Y4InN5 in R-3m, #166 was studied in PBEsol (remark: doubtful), where its mean electronic dielectric constant ε_∞ equals 10.29 and its isotropically averaged refractive index n(λ → ∞) equals 3.208.
InCl in Cmcm, #63 (-1.2% strain applied along the [010] axis) was studied in PBEsol (remark: doubtful), where its mean electronic dielectric constant ε_∞ equals 7.450 and its isotropically averaged refractive index n(λ → ∞) equals 2.729.
CaCd2P2 in P-3m1, #164 (under an applied pressure of 6 GPa) was studied in PBEsol (remark: doubtful), where its mean electronic dielectric constant ε_∞ equals 12.04 and its isotropically averaged refractive index n(λ → ∞) equals 3.469.
Within LDA, NaSbO2 in P4mm, #99 is found to have a mean electronic dielectric constant ε_∞ of 6.599 and an isotropically averaged refractive index n(λ → ∞) of 2.569.
Within PBE, CaMgZnN2 in P2/c, #13 (remark: doubtful) is found to have a mean electronic dielectric constant ε_∞ of 6.904 and an isotropically averaged refractive index n(λ → ∞) of 2.628.
Measurements on GaN (F-43m) find an electronic permittivity of 5.35 (zinc blende, single crystal, 300 K). zinc-blende GaN was studied in PBE, where its mean electronic dielectric constant ε_∞ equals 5.915.
In3GaO6 in R3 was studied in PBE (remark: doubtful), where its mean electronic dielectric constant ε_∞ equals 5.148 and its isotropically averaged refractive index n(λ → ∞) equals 2.269.
NbSe2Br2 in C2/m, #12 was studied in r2SCAN+D3(BJ)-ATM (remark: doubtful), where its mean electronic dielectric constant ε_∞ equals 6.636 and its isotropically averaged refractive index n(λ → ∞) equals 2.576.
In the lab, La2O3 (P-3m1) shows an electronic permittivity of 4 (from refractive index squared) and a refractive index of 2. hexagonal La2O3 in P-3m1, #164 was studied in LDA, where its mean electronic dielectric constant ε_∞ equals 4.840, its isotropically averaged refractive index n(λ → ∞) equals 2.200 and its double refraction (n_e − n_o) equals -0.015.
Within PBE+D3(BJ), Sn3S2Se4 in R3, #146 (under an applied pressure of 0.5 GPa) (remark: doubtful) is found to have a mean electronic dielectric constant ε_∞ of 11.75 and an isotropically averaged refractive index n(λ → ∞) of 3.428.
Experiment gives ZnIn2Se4 (I-4) an electronic permittivity of 6.84 (film, nanostructure, transmittance and reflectance). Within PBEsol, defect chalcopyrite ZnIn2Se4 (ε_biax = +2.25% in the (001) plane) (remark: doubtful) is found to have a mean electronic dielectric constant ε_∞ of 8.126 and an isotropically averaged refractive index n(λ → ∞) of 2.851.
CaTiO2Te in P4/mmm, #123 was studied in PBE (remark: doubtful), where its mean electronic dielectric constant ε_∞ equals 12.03 and its isotropically averaged refractive index n(λ → ∞) equals 3.468.
AgTaS3 in R3c, #161 was studied in PBEsol (remark: doubtful), where its mean electronic dielectric constant ε_∞ equals 18.21 and its isotropically averaged refractive index n(λ → ∞) equals 4.267.
Experimentally, Ga2SeS (alloy, P63/mmc) has an electronic permittivity of 6.21 (single-oscillator fit of optical refractive index). Ga2SeS in P-3m1, #164 was studied in PBE+D3(BJ) (remark: doubtful), where its mean electronic dielectric constant ε_∞ equals 7.163 and its isotropically averaged refractive index n(λ → ∞) equals 2.676.
As measured, Cd2SSe (alloy, P63mc) has a refractive index of 2.35 (film, transmission). Cd2SSe in Pmn21, #31 was studied in PBEsol (remark: doubtful), where its mean electronic dielectric constant ε_∞ equals 7.225 and its isotropically averaged refractive index n(λ → ∞) equals 2.688.
Within PBE, ZrSi5C6 in P3m1, #156 (remark: doubtful) is found to have a mean electronic dielectric constant ε_∞ of 9.957 and an isotropically averaged refractive index n(λ → ∞) of 3.155.
Within PBE+D3(BJ), vacancy-ordered double perovskite Cs2TeCl6 in Fm-3m, #225 is found to have a mean electronic dielectric constant ε_∞ of 3.330, an isotropically averaged refractive index n(λ → ∞) of 1.825 and a double refraction (n_e − n_o) of 0.000.
Within PBE, CdZnSe2 in P3m1, #156 (lattice parameters set to CdZnS2 values) (remark: doubtful) is found to have a mean electronic dielectric constant ε_∞ of 7.210.
Experiment gives BeF2 (amorphous, glass) a refractive index of 1.27 (at 589 nm). α-quartz BeF2 in P3121, #152 was studied in PBE, where its mean electronic dielectric constant ε_∞ equals 1.804, its isotropically averaged refractive index n(λ → ∞) equals 1.343 and its double refraction (n_e − n_o) equals 0.003.
CsGeI3 in R3m was studied in r2SCAN (remark: doubtful), where its mean electronic dielectric constant ε_∞ equals 5.275 and its isotropically averaged refractive index n(λ → ∞) equals 2.297.
In the lab, MgCl2 (hexagonal) shows a refractive index of 1.59 (at 589 nm, lower of two listed values). Within PBE, CdI2-type MgCl2 is found to have a mean electronic dielectric constant ε_∞ of 2.895, an isotropically averaged refractive index n(λ → ∞) of 1.702 and a double refraction (n_e − n_o) of -0.080.
Within PBE, CSi2N4 in P21/m, #11 is found to have a mean electronic dielectric constant ε_∞ of 4.753 and an isotropically averaged refractive index n(λ → ∞) of 2.180.
GaAlP2 in P-4m2, #115 (ε_biax = -1.6% in the (100) plane) was studied in PBEsol (remark: doubtful), where its mean electronic dielectric constant ε_∞ equals 9.418 and its isotropically averaged refractive index n(λ → ∞) equals 3.069.
NaK3S2 in Fd-3m, #227 (lattice parameters set to NaAg3S2 values) was studied in LDA (remark: doubtful), where its mean electronic dielectric constant ε_∞ equals 5.100 and its isotropically averaged refractive index n(λ → ∞) equals 2.258.
PbHgTe2 in R3m, #160 was studied in PBE+D3(BJ) (remark: doubtful), where its mean electronic dielectric constant ε_∞ equals 14.18 and its isotropically averaged refractive index n(λ → ∞) equals 3.765.
As measured, unstrained AlN (wurtzite, P63mc) has a refractive index of 2.15 (300 K, infrared). As measured, unstrained AlN (zinc blende, F-43m) has an electronic permittivity of 4.2. AlN in F-43m, #216 (+1% strain applied along the [001] axis) was studied in PBEsol, where its mean electronic dielectric constant ε_∞ equals 4.646, its isotropically averaged refractive index n(λ → ∞) equals 2.155 and its double refraction (n_e − n_o) equals -0.002.
Within PBEsol, Sc2AlGaN4 in Pmmm, #47 (remark: doubtful) is found to have a mean electronic dielectric constant ε_∞ of 11.24 and an isotropically averaged refractive index n(λ → ∞) of 3.353.
In experiments on unstrained AlAs (zincblende, F-43m), the electronic permittivity is 8.16. Within LDA, WZ AlAs ((0001) biaxial strain, ε_∥ = +3%, ε_⊥ = 0) (remark: doubtful) is found to have a mean electronic dielectric constant ε_∞ of 9.831.
CsTlCl2 in P-3m1 (on the lattice of CsTlBr2) was studied in PBE, where its mean electronic dielectric constant ε_∞ equals 2.796, its isotropically averaged refractive index n(λ → ∞) equals 1.672 and its double refraction (n_e − n_o) equals 0.006.
TaSbO5 in Amm2, #38 was studied in LDA, where its mean electronic dielectric constant ε_∞ equals 4.732 and its isotropically averaged refractive index n(λ → ∞) equals 2.175.
In the lab, BaTiO3 (P4mm) shows an electronic permittivity of 5.76 (square of refractive index), a refractive index of 2.4 (perovskite) and a size of the birefringence of 0.097 (single crystal, at 450 nm). tetragonal BaTiO3 in P4mm was studied in PBEsol, where its mean electronic dielectric constant ε_∞ equals 5.880, its isotropically averaged refractive index n(λ → ∞) equals 2.425 and its double refraction (n_e − n_o) equals -0.218.
Within PBE, AgLi6BiO6 in R-3m (remark: doubtful) is found to have a mean electronic dielectric constant ε_∞ of 5.420 and an isotropically averaged refractive index n(λ → ∞) of 2.328.